4H-silicon carbide, (0001) biaxial strain, ε∥ = -4.5%, ε⊥ = 0 | PET-OMat-S (machine-learned potential) | energy difference ΔE with respect to the unstrained lattice: 86.49 meV atom⁻¹ | direction-averaged in-plane stress σip (positive for tension): -32.16 GPa
manganese phosphorus trisulfide, 2D sheet, strained -1.5% along both in-plane axes | PBE | average nearest-neighbor distance: 2.156 Å | geometric thickness (center to center of the outermost atoms): 3.285 Å | shortest bond length from S to its first coordination sphere: 2.046 Å | maximum first-shell bond length around sulfur: 2.046 Å
B4N3P (Cm, No. 8), +1.2% shear deformation between [010] and [100] | PBE | average electron effective mass: 0.45 m₀
AlSb (F-43m) | r²SCAN (remark: without LO-TO splitting) | highest-frequency Γ mode without LO–TO splitting: 316 1/cm [experiment: highest zone-centre phonon = 319 cm⁻¹ (infrared reststrahlen reflectivity)]